Computed values

Experiment gives RuP2 (Pnnm) a volume of 14.42 Å³/atom (diffraction). When marcasite RuP₂ is calculated with DFT (PBEsol), the volume is 14.3 Å³ per atom.